Relaxed structures from a DFT study of Li on Hf's site in HfO2 (P42/nmc)

They can include metastable forms and reference structures, such as a clean host or a free molecule. Learned potentials proposed many of the starting structures, and made any amorphous part.

A periodic cell (Hf47LiO96, charge -2, atomic moments summing to 0.9 μB), relaxed in r2SCAN:
144
Lattice="0 -7.1528 10.4038 7.1528 -10.7293 0 7.1528 10.7293 0" pbc="T T T"
O 4.411 0.908 0.191
O 4.505 -6.264 0.291
O 8 -6.199 0.265
O 8.061 -2.668 0.27
O 11.589 -2.707 0.299
O 4.435 -2.64 0.284
O 8.066 0.885 0.279
O 11.646 0.892 0.287
O 4.406 4.408 0.296
O 8.043 4.465 0.285
O 8.025 7.97 0.271
O 7.916 -9.864 0.619
Hf 8.057 -7.949 1.301
Hf 11.607 -4.513 1.309
Hf 4.465 -4.438 1.275
Hf 8.06 -4.427 1.31
Hf 8.052 -0.887 1.317
Hf 11.612 -0.906 1.305
Hf 4.457 -0.828 1.298
Hf 4.454 2.618 1.347
Hf 8.048 2.678 1.296
Hf 11.63 2.689 1.316
Hf 8.064 6.216 1.326
Hf 0.923 -1.009 1.359
O 6.27 -8.125 2.321
O 9.833 -7.902 2.276
O 2.691 -4.598 2.271
O 6.258 -4.536 2.276
O 9.82 -4.503 2.302
O 2.724 -1.133 2.273
O 6.242 -1.035 2.27
O 13.394 -1.035 2.288
O 9.823 -0.945 2.303
O 9.824 2.583 2.273
O 6.261 2.72 2.294
O 6.267 6.221 2.292
O 4.529 0.872 2.749
O 4.462 -6.346 2.885
O 8.02 -6.309 2.89
O 4.473 -2.831 2.929
O 8.051 -2.758 2.883
O 11.6 -2.78 2.894
O 0.908 -2.738 2.903
O 8.003 0.828 2.877
O 11.602 0.823 2.878
O 8.064 4.444 2.916
O 4.483 4.481 2.919
O 8.04 -9.984 2.952
Hf 6.208 -9.835 3.923
Hf 9.828 -6.424 3.903
Hf 6.241 -6.255 3.887
Hf 2.697 -6.178 3.935
Hf 9.837 -2.775 3.926
Hf 6.258 -2.689 3.881
Hf 13.398 -2.694 3.87
Hf 2.706 -2.524 3.932
Li 2.806 0.908 3.92
Hf 6.184 0.898 3.88
Hf 9.802 0.886 3.912
Hf 6.266 4.463 3.905
O 6.03 -11.665 4.844
O 6.089 -8.03 4.88
O 9.803 -4.596 4.907
O 6.253 -4.48 4.897
O 13.432 -4.476 4.907
O 2.655 -4.367 4.901
O 6.387 -0.906 4.856
O 9.847 -0.946 4.877
O 6.439 2.676 4.862
O 9.838 2.708 4.864
O 9.828 -8.068 5.05
O 2.698 -0.87 5.056
O 7.766 -9.866 5.504
O 4.392 -9.837 5.5
O 7.948 -6.322 5.479
O 11.722 -6.319 5.492
O 4.393 -6.202 5.473
O 11.536 -2.766 5.5
O 8.095 -2.735 5.49
O 0.8 -2.618 5.48
O 4.546 -2.637 5.496
O 4.721 0.904 5.518
O 8.178 0.879 5.517
O 8.108 4.508 5.571
Hf 11.626 -0.93 6.447
Hf 8.12 -11.593 6.513
Hf 8.105 -8.108 6.468
Hf 11.572 -8.085 6.51
Hf 4.477 -8.024 6.45
Hf 8.071 -4.527 6.473
Hf 11.637 -4.532 6.498
Hf 0.888 -4.402 6.488
Hf 4.478 -4.427 6.488
Hf 8.053 -0.921 6.465
Hf 4.439 -0.84 6.48
Hf 8.037 2.673 6.489
O 6.265 -11.672 7.465
O 6.273 -8.081 7.479
O 2.693 -8.025 7.498
O 2.683 -4.543 7.492
O 6.274 -4.502 7.485
O 9.845 -4.503 7.501
O 13.418 -4.522 7.502
O 6.258 -0.946 7.484
O 9.833 -0.948 7.496
O 6.248 2.671 7.485
O 9.862 -11.647 7.592
O 9.827 -8.108 7.584
O 4.513 -6.283 8.03
O 8.068 -13.456 8.079
O 8.063 -9.879 8.084
O 4.459 -9.848 8.083
O 8.072 -6.27 8.076
O 11.601 -6.286 8.09
O 4.457 -2.782 8.105
O 8.05 -2.724 8.094
O 11.636 -2.724 8.088
O 4.465 0.868 8.096
O 8.047 0.878 8.089
O 0.879 -6.317 8.26
Hf 2.745 -6.273 9.033
Hf 6.262 -13.389 9.096
Hf 2.682 -9.826 9.1
Hf 6.243 -9.804 9.061
Hf 9.845 -9.839 9.147
Hf 6.283 -6.256 9.052
Hf 9.831 -6.253 9.123
Hf 13.366 -6.276 9.132
Hf 2.689 -2.703 9.135
Hf 6.263 -2.707 9.082
Hf 9.848 -2.673 9.071
Hf 6.265 0.865 9.096
O 6.287 -15.193 10.1
O 6.21 -11.581 10.072
O 9.831 -11.643 10.138
O 13.389 -8.087 10.095
O 2.584 -8.026 10.104
O 6.25 -8.026 10.082
O 9.856 -8.04 10.137
O 2.525 -4.518 10.094
O 6.283 -4.495 10.092
O 9.844 -4.461 10.098
O 6.186 -0.935 10.088
O 9.873 -0.896 10.087

A periodic cell (Hf47LiO96, atomic moments summing to 0.9 μB), relaxed in r2SCAN:
144
Lattice="0 -7.1528 10.4038 7.1528 -10.7293 0 7.1528 10.7293 0" pbc="T T T"
O 8.015 -6.142 0.234
O 4.331 0.879 0.235
O 8.016 7.886 0.213
O 4.603 -6.289 0.341
O 8.053 -2.663 0.257
O 11.715 -2.665 0.328
O 4.444 -2.608 0.269
O 8.123 0.897 0.284
O 11.698 0.879 0.291
O 4.405 4.399 0.283
O 8.055 4.441 0.273
O 0.996 0.872 0.587
Hf 8.044 -7.935 1.214
Hf 11.593 -4.514 1.222
Hf 4.486 -4.412 1.248
Hf 0.876 -1.046 1.194
Hf 8.03 -4.413 1.336
Hf 8.032 -0.888 1.309
Hf 8.027 2.664 1.315
Hf 7.994 6.173 1.348
Hf 11.633 -0.892 1.358
Hf 4.396 -0.834 1.376
Hf 4.388 2.62 1.367
Hf 11.658 2.658 1.363
O 6.364 -8.311 2.334
O 9.746 -8 2.331
O 2.684 -4.5 2.279
O 6.244 -4.462 2.317
O 9.845 -4.386 2.29
O 2.594 -1.078 2.267
O 6.229 -0.979 2.298
O 9.811 -0.893 2.314
O 9.812 2.675 2.302
O 6.23 2.766 2.296
O 6.183 6.143 2.298
O 13.508 -0.713 2.368
O 8 -6.223 2.849
O 0.788 -2.785 2.809
O 4.519 0.899 2.768
O 4.529 -6.395 2.914
O 4.465 -2.743 2.87
O 8.055 -2.684 2.885
O 11.675 -2.566 2.917
O 7.988 0.892 2.861
O 11.548 0.882 2.88
O 4.401 4.42 2.909
O 8.067 4.501 2.919
Hf 2.614 -2.702 3.755
Hf 2.714 -6.251 3.914
Hf 9.768 -6.344 3.884
Hf 9.849 -2.718 3.904
Hf 6.237 -2.609 3.865
Hf 6.173 0.946 3.887
Hf 9.751 0.898 3.891
Li 2.923 1.218 3.865
Hf 6.204 4.476 3.863
Hf 6.113 -9.844 3.967
Hf 6.262 -6.198 3.971
Hf 13.402 -2.678 3.953
O 8.215 -10.001 4.106
O 6.547 2.717 4.848
O 6.35 -8.041 4.93
O 9.908 -4.537 4.9
O 2.912 -4.417 4.859
O 6.315 -4.387 4.909
O 3.203 -1.125 4.889
O 9.974 -0.897 4.886
O 6.445 -0.831 4.88
O 10.025 2.684 4.875
O 6.427 6.265 4.894
O 6.265 -11.674 5.013
O 9.846 -7.905 5.114
O 1.014 -2.659 5.44
O 4.602 -9.843 5.5
O 11.847 -6.267 5.513
O 4.592 -6.226 5.514
O 7.977 -6.194 5.481
O 8.192 -2.656 5.484
O 11.655 -2.747 5.513
O 4.704 -2.594 5.544
O 8.265 0.924 5.518
O 4.712 1.001 5.534
O 8.11 -9.903 5.579
O 8.301 4.509 5.571
Hf 4.44 -8.027 6.486
Hf 11.519 -8.01 6.541
Hf 8.05 -7.944 6.493
Hf 0.841 -4.461 6.517
Hf 11.566 -4.508 6.531
Hf 4.418 -4.436 6.5
Hf 8.006 -4.401 6.49
Hf 8.029 -0.852 6.476
Hf 11.58 -0.922 6.478
Hf 4.468 -0.759 6.536
Hf 8.007 2.701 6.523
Hf 7.932 -11.741 6.624
O 9.798 -11.618 7.481
O 2.681 -8.015 7.505
O 6.231 -8.026 7.526
O 6.242 -4.482 7.516
O 9.783 -4.497 7.519
O 13.377 -4.507 7.509
O 2.65 -4.407 7.489
O 6.279 -0.866 7.519
O 9.813 -0.914 7.509
O 6.218 2.715 7.506
O 6.171 -11.707 7.582
O 9.782 -8.105 7.621
O 7.994 -13.392 8.066
O 7.97 -9.895 8.054
O 4.441 -9.836 8.063
O 8.031 -6.311 8.075
O 11.552 -6.269 8.096
O 4.421 -6.218 8.074
O 11.575 -2.754 8.114
O 4.455 -2.691 8.091
O 8.01 -2.712 8.085
O 4.432 0.864 8.113
O 8.027 0.917 8.062
O 0.856 -6.249 8.189
Hf 6.212 -6.263 9.046
Hf 2.663 -9.883 9.075
Hf 6.193 -9.769 9.111
Hf 9.763 -9.816 9.09
Hf 2.655 -6.289 9.136
Hf 13.333 -6.277 9.103
Hf 2.669 -2.675 9.078
Hf 6.221 -2.749 9.101
Hf 9.789 -2.713 9.092
Hf 6.245 0.841 9.105
Hf 6.188 -13.377 9.154
Hf 9.781 -6.269 9.16
O 6.358 -15.213 10.103
O 6.185 -11.553 10.128
O 9.899 -11.604 10.086
O 2.543 -8.101 10.073
O 13.512 -8.071 10.102
O 6.276 -7.992 10.123
O 6.262 -4.525 10.122
O 9.898 -4.471 10.131
O 2.552 -4.45 10.083
O 6.178 -0.968 10.102
O 9.946 -0.941 10.089
O 9.877 -8.061 10.162

A periodic cell (Hf47LiO96, charge +2, atomic moments summing to 0.8 μB), relaxed in r2SCAN:
144
Lattice="0 -7.1528 10.4038 7.1528 -10.7293 0 7.1528 10.7293 0" pbc="T T T"
O 8.042 -2.615 0.156
O 0.895 0.92 0.156
O 4.471 0.896 0.15
O 4.489 -6.213 0.281
O 8.09 -6.228 0.294
O 4.511 -2.663 0.34
O 11.722 -2.661 0.332
O 8.101 0.915 0.342
O 11.61 0.952 0.305
O 4.447 4.507 0.281
O 8.052 4.48 0.276
O 8.004 8.082 0.378
O 2.676 2.627 1.145
Hf 8.044 -4.392 1.212
Hf 7.763 -8.051 1.318
Hf 11.584 -4.415 1.306
Hf 7.961 -0.857 1.334
Hf 11.615 -0.85 1.307
Hf 0.872 -0.775 1.326
Hf 4.431 -0.812 1.3
Hf 4.737 2.659 1.288
Hf 8.121 2.717 1.281
Hf 11.512 2.757 1.274
Hf 4.483 -4.446 1.378
Hf 7.993 6.268 1.367
O 6.344 -4.75 2.27
O 2.668 -4.499 2.348
O 2.653 -1.123 2.334
O 9.807 -1.037 2.252
O 6.159 5.933 2.262
O 6.053 -8.045 2.415
O 9.794 -4.627 2.375
O 6.188 -1.005 2.357
O 13.402 -0.991 2.414
O 9.817 2.609 2.376
O 6.415 2.66 2.395
O 7.942 -9.773 2.678
O 4.507 0.936 2.68
O 8.017 -2.763 2.808
O 4.422 -6.243 2.905
O 11.633 -2.805 2.947
O 11.568 0.735 2.906
O 4.356 4.057 2.94
O 8.08 4.475 2.902
O 8.14 -6.676 2.97
O 0.806 -2.939 3.006
O 4.516 -2.902 2.988
O 8.016 0.719 2.975
Li 2.698 0.468 3.664
Hf 6.228 -9.805 3.787
Hf 9.793 -2.594 3.823
Hf 6.258 -6.29 3.871
Hf 2.671 -6.183 3.934
Hf 2.652 -2.699 3.859
Hf 6.117 0.917 3.885
Hf 6.241 4.442 3.852
Hf 9.844 -6.089 3.987
Hf 6.281 -2.654 3.982
Hf 9.785 0.91 3.965
Hf 13.4 -2.576 4.066
O 9.779 -8.343 4.335
O 6.536 -4.527 4.846
O 13.198 -4.56 4.888
O 9.938 -0.908 4.924
O 6.329 -0.836 4.941
O 9.901 2.735 4.948
O 6.75 -11.372 4.962
O 6.47 -8.128 5.028
O 2.749 -4.44 5.036
O 9.988 -4.29 4.96
O 6.292 2.685 4.995
O 8.927 -9.002 5.129
O 2.632 -1.108 5.13
O 4.515 -9.822 5.511
O 11.396 -6.355 5.527
O 4.631 -6.25 5.475
O 8.066 -2.613 5.47
O 4.582 0.905 5.513
O 8.054 4.49 5.459
O 8.355 -6.241 5.557
O 0.686 -2.817 5.574
O 4.727 -2.714 5.563
O 11.913 -2.529 5.594
O 8.21 0.914 5.575
Hf 4.421 -8.024 6.484
Hf 8.042 -4.386 6.492
Hf 11.629 -4.446 6.487
Hf 4.428 -0.884 6.454
Hf 7.962 -0.856 6.543
Hf 8.04 2.701 6.503
Hf 8.079 -11.82 6.592
Hf 11.741 -8.092 6.582
Hf 0.896 -4.553 6.575
Hf 4.419 -4.466 6.585
Hf 11.537 -0.822 6.616
Hf 7.94 -7.862 6.705
O 9.86 -8.041 7.434
O 6.271 -4.557 7.511
O 9.816 -4.516 7.54
O 6.219 -11.647 7.559
O 2.669 -8.005 7.561
O 6.132 -8.001 7.634
O 2.632 -4.451 7.637
O 13.423 -4.428 7.571
O 6.205 -0.922 7.557
O 9.763 -0.923 7.581
O 6.31 2.702 7.612
O 9.881 -11.598 7.652
O 8 -9.787 7.857
O 0.871 -6.259 8.033
O 4.406 -6.208 8.033
O 8.063 -13.291 8.123
O 4.405 -9.869 8.139
O 11.663 -6.234 8.098
O 4.449 -2.753 8.116
O 8.003 -2.722 8.075
O 11.566 -2.702 8.121
O 4.483 0.973 8.129
O 8.023 -6.353 8.16
O 8.021 0.888 8.157
Hf 9.79 -9.743 9.009
Hf 6.208 -13.343 9.105
Hf 6.215 -9.794 9.118
Hf 2.644 -6.358 9.063
Hf 6.159 -6.244 9.097
Hf 9.876 -6.211 9.098
Hf 13.425 -6.223 9.127
Hf 6.225 -2.617 9.118
Hf 9.779 -2.636 9.116
Hf 2.625 -9.859 9.188
Hf 2.701 -2.519 9.166
Hf 6.242 0.943 9.203
O 9.938 -8.018 10.049
O 6.295 -11.573 10.126
O 2.688 -4.462 10.074
O 6.285 -0.874 10.137
O 6.267 -15.156 10.19
O 9.85 -11.494 10.183
O 2.668 -8.051 10.168
O 6.269 -8.007 10.169
O 13.395 -7.976 10.198
O 6.244 -4.451 10.165
O 9.839 -4.428 10.152
O 9.813 -0.881 10.179

A periodic cell (Hf47LiO96, charge -3), relaxed in r2SCAN with forces of up to 0.12 eV/Å left:
144
Lattice="0 -7.1528 10.4038 7.1528 -10.7293 0 7.1528 10.7293 0" pbc="T T T"
O 0.882 0.878 0.218
O 4.487 0.894 0.21
O 8.03 -6.284 0.318
O 4.486 -6.233 0.299
O 4.524 -2.654 0.301
O 8.089 -2.691 0.317
O 11.589 -2.699 0.317
O 8.109 0.902 0.313
O 11.58 0.905 0.314
O 4.496 4.441 0.311
O 8.054 4.502 0.298
O 8.02 8.078 0.302
Hf 8.079 -8.114 1.321
Hf 8.075 -4.497 1.328
Hf 11.624 -4.502 1.328
Hf 4.481 -4.438 1.311
Hf 8.073 -0.885 1.329
Hf 11.626 -0.893 1.319
Hf 0.93 -0.843 1.332
Hf 4.468 -0.837 1.324
Hf 4.462 2.613 1.328
Hf 8.062 2.704 1.306
Hf 11.633 2.699 1.315
Hf 8.065 6.292 1.313
O 6.284 -7.97 2.295
O 9.848 -7.843 2.27
O 2.696 -4.514 2.283
O 6.272 -4.462 2.302
O 9.849 -4.409 2.317
O 2.699 -1.083 2.268
O 6.264 -0.962 2.292
O 13.434 -0.958 2.289
O 9.849 -0.836 2.317
O 9.845 2.65 2.289
O 6.26 2.765 2.288
O 6.274 6.273 2.3
O 8.034 -9.83 2.768
O 4.521 0.901 2.756
O 4.47 -6.25 2.892
O 8.059 -6.189 2.943
O 0.908 -2.727 2.937
O 4.489 -2.729 2.932
O 8.079 -2.682 2.912
O 11.623 -2.679 2.91
O 8.023 0.894 2.905
O 11.676 0.902 2.905
O 4.487 4.548 2.941
O 8.076 4.486 2.889
Hf 6.353 -9.835 3.864
Hf 9.847 -6.414 3.927
Hf 6.256 -6.255 3.897
Hf 2.694 -6.163 3.921
Hf 9.852 -2.778 3.942
Hf 6.285 -2.676 3.896
Hf 13.414 -2.681 3.901
Hf 2.702 -2.515 3.926
Li 2.625 0.902 3.95
Hf 6.19 0.894 3.865
Hf 9.85 0.888 3.925
Hf 6.288 4.471 3.895
O 6.475 2.682 4.848
O 6.104 -11.62 4.861
O 6.115 -8.048 4.864
O 9.866 -4.586 4.936
O 6.274 -4.464 4.909
O 13.443 -4.47 4.91
O 2.71 -4.353 4.913
O 9.869 -0.952 4.883
O 6.463 -0.891 4.861
O 9.858 2.743 4.867
O 9.853 -8.061 5.062
O 2.706 -0.871 5.062
O 4.33 -9.833 5.54
O 7.82 -9.837 5.531
O 7.967 -6.312 5.513
O 11.758 -6.322 5.514
O 4.444 -6.196 5.485
O 8.132 -2.742 5.516
O 11.594 -2.745 5.514
O 0.81 -2.621 5.516
O 4.589 -2.615 5.51
O 4.761 0.9 5.546
O 8.244 0.891 5.546
O 8.128 4.535 5.489
Hf 4.484 -8.024 6.449
Hf 8.056 2.703 6.449
Hf 8.1 -11.574 6.516
Hf 8.107 -8.094 6.507
Hf 11.574 -8.091 6.521
Hf 8.063 -4.523 6.51
Hf 11.626 -4.527 6.505
Hf 0.893 -4.42 6.496
Hf 4.484 -4.416 6.487
Hf 8.058 -0.914 6.471
Hf 11.633 -0.912 6.466
Hf 4.426 -0.84 6.514
O 6.272 -11.64 7.49
O 2.695 -8.019 7.498
O 6.274 -8.029 7.486
O 2.693 -4.474 7.502
O 6.269 -4.464 7.502
O 9.848 -4.461 7.514
O 13.418 -4.478 7.506
O 6.264 -0.905 7.491
O 9.848 -0.911 7.51
O 6.268 2.697 7.481
O 9.841 -11.604 7.605
O 9.836 -8.076 7.603
O 8.068 -13.442 8.119
O 4.485 -9.826 8.108
O 8.063 -9.841 8.116
O 11.609 -6.251 8.108
O 0.895 -6.249 8.062
O 4.489 -6.246 8.056
O 8.076 -6.229 8.11
O 4.464 -2.707 8.114
O 8.052 -2.68 8.11
O 11.639 -2.685 8.11
O 4.464 0.894 8.117
O 8.053 0.904 8.11
Hf 2.694 -6.272 9.041
Hf 6.265 -13.411 9.117
Hf 2.692 -9.811 9.087
Hf 6.256 -9.823 9.11
Hf 6.264 -6.259 9.069
Hf 13.424 -6.264 9.073
Hf 2.691 -2.711 9.141
Hf 6.269 -2.68 9.108
Hf 9.848 -2.646 9.093
Hf 6.276 0.901 9.103
Hf 9.839 -9.851 9.176
Hf 9.843 -6.245 9.165
O 6.228 -15.217 10.097
O 6.281 -11.614 10.1
O 2.698 -8.03 10.098
O 6.321 -8.028 10.093
O 13.341 -8.038 10.088
O 2.675 -4.508 10.108
O 6.319 -4.484 10.094
O 9.841 -4.43 10.107
O 6.249 -0.886 10.098
O 9.849 -0.854 10.105
O 9.836 -11.666 10.158
O 9.846 -8.05 10.15

A periodic cell (Hf47LiO96, charge -3), relaxed in r2SCAN with forces of up to 0.12 eV/Å left:
144
Lattice="0 -7.1528 10.4038 7.1528 -10.7293 0 7.1528 10.7293 0" pbc="T T T"
O 0.885 0.867 0.212
O 4.487 0.886 0.217
O 8.022 -6.289 0.309
O 4.486 -6.244 0.292
O 4.51 -2.665 0.297
O 8.088 -2.696 0.317
O 11.578 -2.701 0.314
O 8.1 0.896 0.307
O 11.581 0.901 0.303
O 4.487 4.438 0.308
O 8.045 4.495 0.292
O 8.027 8.067 0.296
Hf 8.054 -8.121 1.31
Hf 4.465 -4.454 1.302
Hf 8.059 -4.502 1.321
Hf 11.611 -4.501 1.325
Hf 0.911 -0.854 1.328
Hf 4.452 -0.853 1.324
Hf 8.067 -0.89 1.327
Hf 11.608 -0.891 1.313
Hf 4.45 2.612 1.327
Hf 8.054 2.699 1.303
Hf 11.619 2.692 1.31
Hf 8.057 6.282 1.308
O 6.264 -7.972 2.286
O 9.826 -7.863 2.265
O 2.686 -4.518 2.278
O 6.253 -4.459 2.296
O 9.834 -4.438 2.317
O 2.68 -1.039 2.285
O 6.255 -0.962 2.285
O 13.415 -0.971 2.282
O 9.843 -0.861 2.318
O 9.837 2.636 2.284
O 6.255 2.741 2.283
O 6.266 6.258 2.295
O 8.002 -9.834 2.763
O 4.503 0.898 2.768
O 4.453 -6.247 2.885
O 8.037 -6.2 2.933
O 0.9 -2.72 2.924
O 4.466 -2.704 2.922
O 8.066 -2.695 2.91
O 11.613 -2.713 2.905
O 8.02 0.874 2.901
O 11.661 0.888 2.896
O 4.48 4.517 2.934
O 8.067 4.477 2.882
Li 2.679 0.808 3.783
Hf 6.332 -9.84 3.867
Hf 9.831 -6.422 3.907
Hf 6.237 -6.255 3.894
Hf 2.682 -6.162 3.923
Hf 9.84 -2.79 3.942
Hf 6.267 -2.676 3.884
Hf 13.406 -2.682 3.889
Hf 2.685 -2.502 3.937
Hf 6.185 0.895 3.857
Hf 9.839 0.88 3.926
Hf 6.281 4.469 3.895
O 6.501 2.677 4.833
O 6.077 -11.63 4.851
O 6.07 -8.048 4.851
O 9.85 -4.607 4.933
O 6.24 -4.459 4.902
O 13.446 -4.465 4.904
O 2.694 -4.349 4.905
O 9.858 -0.964 4.88
O 6.444 -0.895 4.861
O 9.844 2.738 4.862
O 9.837 -8.04 5.079
O 2.69 -0.846 5.056
O 4.31 -9.84 5.538
O 7.766 -9.834 5.544
O 7.924 -6.316 5.506
O 11.775 -6.324 5.512
O 4.418 -6.195 5.487
O 8.122 -2.752 5.512
O 11.575 -2.758 5.509
O 0.82 -2.612 5.506
O 4.554 -2.608 5.503
O 4.765 0.916 5.543
O 8.246 0.881 5.546
O 8.127 4.538 5.487
Hf 4.478 -8.025 6.446
Hf 8.055 2.702 6.44
Hf 8.101 -11.569 6.522
Hf 8.102 -8.093 6.502
Hf 11.555 -8.085 6.528
Hf 8.055 -4.531 6.507
Hf 11.622 -4.533 6.503
Hf 0.893 -4.414 6.486
Hf 4.478 -4.41 6.485
Hf 8.053 -0.923 6.467
Hf 11.625 -0.923 6.459
Hf 4.427 -0.826 6.5
O 6.263 -11.657 7.482
O 2.69 -8.027 7.498
O 6.265 -8.035 7.482
O 2.685 -4.471 7.497
O 6.263 -4.469 7.496
O 9.841 -4.472 7.512
O 13.415 -4.482 7.499
O 6.258 -0.904 7.487
O 9.842 -0.926 7.507
O 6.264 2.698 7.472
O 9.849 -11.602 7.601
O 9.819 -8.09 7.612
O 8.067 -13.436 8.11
O 8.055 -9.862 8.117
O 4.479 -9.84 8.102
O 0.893 -6.255 8.057
O 4.482 -6.25 8.059
O 11.6 -6.266 8.101
O 8.068 -6.236 8.103
O 4.463 -2.718 8.111
O 8.044 -2.688 8.104
O 11.634 -2.7 8.105
O 4.462 0.902 8.115
O 8.05 0.895 8.106
Hf 2.687 -6.282 9.042
Hf 6.264 -13.417 9.108
Hf 2.688 -9.82 9.084
Hf 6.247 -9.83 9.104
Hf 6.254 -6.267 9.07
Hf 13.423 -6.275 9.062
Hf 2.692 -2.719 9.136
Hf 6.263 -2.686 9.108
Hf 9.841 -2.654 9.081
Hf 6.276 0.893 9.094
Hf 9.834 -9.855 9.176
Hf 9.832 -6.25 9.159
O 6.237 -15.227 10.087
O 6.278 -11.621 10.093
O 2.701 -8.041 10.1
O 6.314 -8.039 10.087
O 13.349 -8.046 10.084
O 2.675 -4.514 10.104
O 6.311 -4.488 10.088
O 9.835 -4.437 10.103
O 6.242 -0.889 10.094
O 9.85 -0.868 10.1
O 9.83 -11.672 10.155
O 9.841 -8.05 10.152

A periodic cell (Hf19LiO40, charge -1), relaxed in r2SCAN with forces of up to 0.23 eV/Å left:
60
Lattice="3.5764 7.1528 -5.2019 3.5764 7.1528 5.2019 7.1528 -3.5764 -5.2019" pbc="T T T"
O 9.76 2.63 -8.033
O 8.155 4.598 -7.495
Hf 6.352 4.443 -6.474
Hf 9.972 4.36 -6.459
O 6.249 2.671 -5.477
O 9.827 6.214 -5.492
O 6.341 6.257 -5.517
O 9.842 2.571 -5.439
O 13.386 9.92 -5.395
O 8.065 8.02 -5.01
O 8.031 0.834 -4.88
O 8.047 4.421 -4.897
O 11.62 8.036 -4.866
O 4.467 4.515 -4.823
Hf 11.663 6.176 -3.99
Hf 8.146 6.272 -3.953
Hf 8.01 2.645 -3.864
Hf 4.365 2.668 -3.92
Hf 4.333 6.367 -3.91
Hf 8.102 9.767 -3.931
Hf 11.553 9.871 -3.92
Hf 8.193 -0.942 -3.83
O 6.242 6.162 -2.973
O 6.378 -0.718 -2.887
O 6.217 2.694 -2.863
O 9.874 6.103 -2.911
O 6.373 10.078 -2.873
O 9.838 10.072 -2.863
O 2.601 2.625 -2.819
O 9.783 2.721 -2.846
O 4.387 8.045 -2.491
O 8.197 8.068 -2.533
O 4.492 0.919 -2.339
O 4.37 4.356 -2.257
O 8.016 4.404 -2.323
O 11.499 8.07 -2.295
O 8.092 0.994 -2.239
O 8.099 11.901 -2.158
O 6.266 6.345 -1.496
Hf 9.81 4.463 -1.392
Li 6.455 8.303 -1.353
Hf 6.281 0.825 -1.327
Hf 2.703 0.885 -1.324
Hf 6.196 4.27 -1.343
Hf 2.544 4.436 -1.332
Hf 9.712 7.999 -1.236
Hf 6.304 11.597 -1.21
O 9.777 6.178 -0.289
O 6.285 2.568 -0.228
O 2.794 2.706 -0.244
O 6.281 9.878 -0.164
O 1.013 0.928 0.217
O 7.818 4.548 0.286
O 4.367 7.958 0.283
O 8.123 8.012 0.274
O 4.784 4.535 0.357
Hf 8.203 6.285 1.343
Hf 4.405 6.233 1.408
O 6.319 6.407 2.081
O 4.477 7.953 2.891
